DFT results

compound & symmetry & expt. & theory & result \\
\hline
La3Pd4 & R-3 & - & DFT (r2SCAN) & magnetic moment 0.00 μB per atom \\
In4Te3 & Pnnm & band gap = 0.48 eV & hybrid DFT (HSE06) & calculated least direct gap 0.48 eV \\